{"formula": "tetragonal ZrTiSn2Se2", "sg": "P4mm, tetragonal", "case": "pressure: 2 GPa", "xc": "N12", "volume [Å³ per atom]": 20.0}
{"formula": "orthorhombic C8H10", "sg": "Pbca, orthorhombic", "case": "biaxially strained by -3% in the (100) plane", "xc": "HSE06+D3", "lattice constant b [Å]": 16.06, "density [g/cm³]": 1.066, "mean distance to the nearest neighbour [Å]": 1.100, "shortest distance from C to its first shell of neighbours [Å]": 1.066, "longest distance from C to its first shell of neighbours [Å]": 1.202, "expt.": "C8H10 (Pbca): a = 5.953, b = 16.743, c = 7.059 Å (150 K, diffraction, on the paper's own axes)"}
{"formula": "rhombohedral B2PAs", "sg": "R3m, rhombohedral", "case": "biaxially strained by -1.2% in the (10-10) plane", "xc": "r²SCAN-L", "volume [Å³ per atom]": 12.5}
{"formula": "trigonal TaWZr2S8", "sg": "P3m1, trigonal", "xc": "r²SCAN+D3(BJ)", "bulk modulus [GPa]": 50}
{"formula": "tetragonal TiGe2", "sg": "I4/mmm, tetragonal", "xc": "PET-OMAD-S (machine-learned potential)", "formation energy [eV per atom]": -0.37}
{"formula": "rhombohedral Pd3Cu2AgIn2", "sg": "R3m, rhombohedral", "xc": "HISS", "density of states within about 0.2 eV of the Fermi level [states/eV per atom]": 0.282}
{"formula": "SnTe", "sg": "Pnma", "case": "+0.5% uniaxial strain along [010]", "xc": "r²SCAN+rVV10", "lattice constant a [Å]": 12.27, "lattice constant b [Å]": 4.448, "lattice constant c [Å]": 4.752, "density [g/cm³]": 6.311, "mean distance to the nearest neighbour [Å]": 2.949, "shortest distance from Te to its first shell of neighbours [Å]": 2.949, "expt.": "unstrained SnTe (cubic, Fm-3m): density 6.5 g/cm³ (298 K)"}
{"formula": "tetragonal ZrFeCoSi", "sg": "P4222, tetragonal", "xc": "PET-OMat-S (machine-learned potential)", "formation energy [eV per atom]": -0.34}
{"formula": "Rb2SrSn2S4", "sg": "C2/m", "case": "+2% biaxial strain in the (001) plane, other dimensions held", "xc": "r²SCAN", "remark": "doubtful", "hole mass (harmonic mean over directions) [m_e]": 0.625}
{"formula": "monoclinic C18H14N2O2S2", "sg": "P21/c, monoclinic", "xc": "HSE06+D3(BJ)", "calculated smallest direct gap [eV]": 2.711, "expt.": "optical gap 2.46 eV (diffuse reflectance)"}
{"formula": "hexagonal ScPd6Ge2", "sg": "P-62m, hexagonal", "case": "with the lattice vectors of ScPd6Sn2", "xc": "LDA", "density of states within about 0.2 eV of the Fermi level [states/eV per atom]": 0.361}
{"formula": "rhombohedral Ge3Si3N8", "sg": "R3, rhombohedral", "case": "biaxially strained by +0.75% in the (0001) plane", "xc": "PET-MAD-S 1.6+D3(BJ) (machine-learned potential)", "volume [Å³ per atom]": 10.4}
{"formula": "monoclinic Mg8SnSi3O16", "sg": "Pm, monoclinic", "xc": "HSE06", "calculated smallest direct gap [eV]": 5.366, "median energy of the optical transitions [eV]": 13.81}
{"formula": "C7H7ClO4", "sg": "P-1", "xc": "DD-PBE0", "calculated band gap [eV]": 5.46}
{"formula": "Ag2AuCu5", "sg": "Amm2", "case": "at 5 GPa", "xc": "PBEsol", "volume [Å³ per atom]": 13.0}
{"formula": "tetragonal Ag2MnCl4", "sg": "I-4, tetragonal", "xc": "r²SCAN", "volume [Å³ per atom]": 26.3}
{"formula": "triclinic MnC18N5H16O4", "sg": "P-1, triclinic", "case": "+1.5% uniaxial strain parallel to [001]", "xc": "r²SCAN", "net magnetic moment [μB per atom]": 0.09}
{"formula": "monoclinic HfWO5", "sg": "Cm, monoclinic", "xc": "PBEsol", "remark": "doubtful", "hole mass (harmonic mean over directions) [m_e]": 1.297}
{"formula": "cubic HgTe", "sg": "F-43m, cubic", "case": "biaxially strained by -2% in the (110) plane", "xc": "PBEsol", "volume [Å³ per atom]": 33.8, "expt.": "unstrained HgTe (F-43m): volume 33.70 Å³/atom (diffraction)"}
{"formula": "Ag2InGaSeTe3", "sg": "Cm", "case": "Cm order with 50% unlike pairs", "xc": "r²SCAN", "volume [Å³ per atom]": 30.9}
{"formula": "tetragonal Mn2Zn2N", "sg": "P4/mmm, tetragonal", "xc": "MACE-MPA-0 (machine-learned potential)", "remark": "without LO-TO splitting", "highest zone-center phonon frequency [cm⁻¹]": 519}
{"formula": "orthorhombic LaLu3As4", "sg": "Cmmm, orthorhombic", "xc": "HSE06", "density of states within about 0.2 eV of the Fermi level [states/eV per atom]": 0.050}
{"formula": "Zr5Ru4In", "sg": "P4/mmm", "case": "-2.4% uniaxial strain along [100]", "xc": "PBEsol", "remark": "doubtful", "density of states within about 0.2 eV of the Fermi level [states/eV per atom]": 0.428, "energy relative to the unstrained cell [meV/atom]": 8.788}
{"formula": "AlB2-type ZrB2", "case": "-3% uniaxial strain parallel to [1-100]", "xc": "PBEsol", "volume [Å³ per atom]": 9.9, "expt.": "unstrained ZrB2 (P6/mmm): volume 10.18 Å³/atom (diffraction)"}
{"formula": "tetragonal BaMg2LaFe", "sg": "P4/mmm, tetragonal", "case": "ordered, space group Pmmm", "xc": "SCAN+rVV10", "density of states within about 0.4 eV of the Fermi level [states/eV per atom]": 0.810}
{"formula": "PtCo2PdNi4", "sg": "Pmmm", "case": "+1% uniaxial strain along [100], other dimensions held", "xc": "r²SCAN", "remark": "doubtful: the cells may be in different spin or electronic states, so their differences needn't come from the stated change", "density of states within about 0.2 eV of the Fermi level [states/eV per atom]": 1.004, "spin polarisation near the Fermi level [%]": -74.05, "largest spin moment on one atom [μB]": 2.095}
{"formula": "orthorhombic Y2VCo2", "sg": "Immm, orthorhombic", "xc": "BEEF-vdW", "formation energy [eV per atom]": -0.15}
{"formula": "tetragonal AuGaSnSe4", "sg": "I-4, tetragonal", "xc": "HSE06", "formation energy [eV per atom]": -0.42}
{"formula": "PdHgIn4", "sg": "P4/mmm", "xc": "HSE06", "remark": "doubtful: it includes the strain energy of another functional's geometry", "formation energy [eV per atom]": -0.27}
{"formula": "tetragonal Na6PNbS8", "sg": "P-4m2, tetragonal", "xc": "r²SCAN", "remark": "doubtful", "mean electron effective mass [electron masses]": 3.49}
{"formula": "CsRbBrI", "sg": "P4/mmm", "case": "-3% uniaxial strain along [100]", "xc": "PBEsol", "energy relative to the unstrained cell [meV/atom]": 1.306, "uniaxial stress, positive in tension [GPa]": -0.259}
{"formula": "monoclinic Ag2BiSbO4", "sg": "C2, monoclinic", "xc": "LDA", "remark": "doubtful: it relaxed to a cell whose proportions differ from the given one's by over 8%", "volume [Å³ per atom]": 15.7}